| formula | space group | case | lab value | theory | result |
|---|---|---|---|---|---|
| SnGeSc4Te8 | C222, No. 21 | +3% biaxial strain in the (001) plane | - | GGA-PBE | lattice parameter a 8.698 Å; cell parameter along the b axis 12.23 Å; lattice constant c 8.274 Å; crystal density 5.254 g/cm3; avg. NN distance r_NN 2.940 Å; minimum first-shell distance around Ge 2.923 Å |
| Y2GeO5 (yttrium oxyorthogermanate) | C2/c, No. 15 | +0.8% biaxial strain in the (001) plane | Y2GeO5 (C2/c): b = 6.829 Å (300 K, powder XRD, on the paper's own axes); unstrained Y2GeO5 (phase not stated): density 4.83 g/cm³ | GGA-PBE | lattice parameter a 15.05 Å; cell parameter along the b axis 6.976 Å; lattice constant c 10.55 Å; crystal density 4.670 g/cm3; avg. NN distance r_NN 1.936 Å; minimum first-shell distance around Ge 1.763 Å |
| LuYCo4 | F-43m, No. 216 | - | - | GGA-PBE | lattice parameter a 7.114 Å; crystal density 9.216 g/cm3; avg. NN distance r_NN 2.654 Å; minimum first-shell distance around Y 2.950 Å; distance from yttrium to the furthest atom in its first coordination sphere 3.081 Å |
| NbMnIrNi | Pmm2 | +0.5% uniaxial strain along [100] | - | GGA-PBEsol | lattice parameter a 2.743 Å; cell parameter along the b axis 3.678 Å; lattice constant c 5.355 Å; crystal density 12.25 g/cm3; avg. NN distance r_NN 2.578 Å; minimum first-shell distance around Mn 2.608 Å |
| Na4Ni2O5 | Fddd, No. 70 | - | - | PBE+U | lattice parameter a 5.723 Å; cell parameter along the b axis 9.387 Å; lattice constant c 19.58 Å |
| WTaSe3Te | P3m1, No. 156 | +2.4% biaxial strain in the (0001) plane | - | rev-vdW-DF2 | lattice parameter a 3.516 Å; lattice constant c 13.05 Å; crystal density 8.669 g/cm3; avg. NN distance r_NN 2.627 Å; minimum first-shell distance around Se 2.576 Å; distance from selenium to the furthest atom in its first coordination sphere 2.621 Å |
| NbW2MoS5Te3 | Pm, No. 6 | - | - | r2SCAN+D3(BJ) | lattice parameter a 5.762 Å; cell parameter along the b axis 3.278 Å; lattice constant c 13.32 Å; crystal density 7.257 g/cm3; avg. NN distance r_NN 2.495 Å; conventional-cell β 90.16 degrees |
| Cd6Se5Te | R3, No. 146 | - | - | GGA-PBEsol | lattice parameter a 7.539 Å; lattice constant c 21.34 Å; crystal density 5.678 g/cm3; avg. NN distance r_NN 2.650 Å; minimum first-shell distance around Te 2.783 Å; distance from tellurium to the furthest atom in its first coordination sphere 2.784 Å |
| ReSTe | R3m, No. 160 | at 2 GPa | - | PBE+D3(BJ) | lattice parameter a 3.208 Å; lattice constant c 19.28 Å; crystal density 10.02 g/cm3; avg. NN distance r_NN 2.491 Å |
| NbWMo2S8 | P3m1, No. 156 | - | - | PBE+D3(BJ) | lattice parameter a 3.186 Å; lattice constant c 24.02 Å; crystal density 5.702 g/cm3; avg. NN distance r_NN 2.417 Å; minimum first-shell distance around S 2.406 Å; distance from sulfur to the furthest atom in its first coordination sphere 2.442 Å |
| ZrNiSi2 | Pmn21, No. 31 | -0.8% biaxial strain in the (001) plane | - | GGA-PBE | lattice parameter a 3.846 Å; cell parameter along the b axis 5.670 Å; lattice constant c 5.264 Å; crystal density 5.963 g/cm3; avg. NN distance r_NN 2.455 Å; minimum first-shell distance around Si 2.349 Å |
| VCr3B3C | Amm2, No. 38 | - | - | GGA-PBEsol | lattice parameter a 5.765 Å; cell parameter along the b axis 2.934 Å; lattice constant c 7.732 Å; crystal density 6.383 g/cm3; avg. NN distance r_NN 1.935 Å; minimum first-shell distance around V 2.163 Å |
| CoCuAl5 | Cm, No. 8 | - | - | GGA-PBEsol | lattice parameter a 8.773 Å; cell parameter along the b axis 2.795 Å; lattice constant c 8.033 Å; crystal density 4.345 g/cm3; avg. NN distance r_NN 2.533 Å; conventional-cell β 92.80 degrees |
| L11 NiCu | - | +1.5% uniaxial strain along [0001] | - | GGA-PBEsol | lattice parameter a 2.465 Å; lattice constant c 12.38 Å; crystal density 9.346 g/cm3; avg. NN distance r_NN 2.465 Å; minimum first-shell distance around Ni 2.465 Å; distance from nickel to the furthest atom in its first coordination sphere 2.507 Å |
| vacancy-ordered double perovskite cesium tellurium chloride | - | at 1 GPa | Cs2TeCl6 (J1_1 (K2PtCl6 type), Fm-3m) at ambient pressure: a = 10.45 Å; Cs2TeCl6 (K2PtCl6 type, Fm-3m) at ambient pressure: density 3.49 g/cm³ (298 K, pycnometry in toluene) | GGA-PBEsol | lattice parameter a 10.19 Å; crystal density 3.800 g/cm3; avg. NN distance r_NN 2.776 Å; minimum first-shell distance around Cl 2.539 Å; distance from chlorine to the furthest atom in its first coordination sphere 2.539 Å; volumetric strain -6.901 % |
| In2GaAs3 | Cm, No. 8 | Imm2 order | - | GGA-PBE | lattice parameter a 7.410 Å; cell parameter along the b axis 12.82 Å; lattice constant c 4.263 Å; crystal density 5.255 g/cm3; avg. NN distance r_NN 2.557 Å |
| NbTi3O8 | Pmm2 | - | - | r²SCAN | lattice parameter a 3.858 Å; cell parameter along the b axis 6.075 Å; lattice constant c 8.946 Å; crystal density 2.887 g/cm3; avg. NN distance r_NN 1.873 Å; minimum first-shell distance around O 1.794 Å |
| Nd6Co2Sn | Immm, No. 71 | - | - | GGA-PBE | lattice parameter a 9.625 Å; cell parameter along the b axis 10.09 Å; lattice constant c 10.34 Å |
| W4S5Se3 | P3m1 | -1% biaxial strain in the (0001) plane | - | PBE+D3(BJ) | lattice parameter a 3.165 Å; lattice constant c 24.83 Å; crystal density 8.732 g/cm3; avg. NN distance r_NN 2.445 Å; minimum first-shell distance around Se 2.515 Å; distance from selenium to the furthest atom in its first coordination sphere 2.522 Å |
| LaCrGe3 | P63/mmc, No. 194 | - | a = 6.198, c = 5.765 Å (polycrystal, 295 K, powder X-ray diffraction) | GGA-PBEsol | lattice parameter a 6.126 Å; lattice constant c 5.651 Å; crystal density 7.392 g/cm3; avg. NN distance r_NN 2.593 Å; minimum first-shell distance around Cr 2.472 Å; distance from chromium to the furthest atom in its first coordination sphere 2.472 Å |
| Nb3W3C2N4 | Cm, No. 8 | +1.5% biaxial strain in the (001) plane | - | r²SCAN | lattice parameter a 12.47 Å; cell parameter along the b axis 2.981 Å; lattice constant c 7.510 Å; crystal density 11.80 g/cm3; avg. NN distance r_NN 2.175 Å; minimum first-shell distance around N 2.170 Å |
| MgTiSc2 | Pmm2 | at 8 GPa | - | GGA-PBEsol | lattice parameter a 2.921 Å; cell parameter along the b axis 4.767 Å; lattice constant c 5.464 Å; crystal density 3.537 g/cm3; avg. NN distance r_NN 2.921 Å; mean bond length between the Ti site and its 12 nearest neighbours 2.988 Å |
| Cs2SnCdI6 | P4/m, No. 83 | - | - | GGA-PBE | lattice parameter a 8.525 Å; lattice constant c 6.353 Å; crystal density 4.526 g/cm3; avg. NN distance r_NN 3.243 Å; minimum first-shell distance around Sn 3.165 Å; distance from tin to the furthest atom in its first coordination sphere 3.176 Å |
| one-dimensional long-period superstructure PdCu3 | P4/mmm | - | - | GGA-PBEsol | lattice parameter a 3.669 Å; lattice constant c 25.44 Å; crystal density 10.08 g/cm3; avg. NN distance r_NN 2.580 Å; minimum first-shell distance around Cu 2.577 Å; distance from copper to the furthest atom in its first coordination sphere 2.594 Å |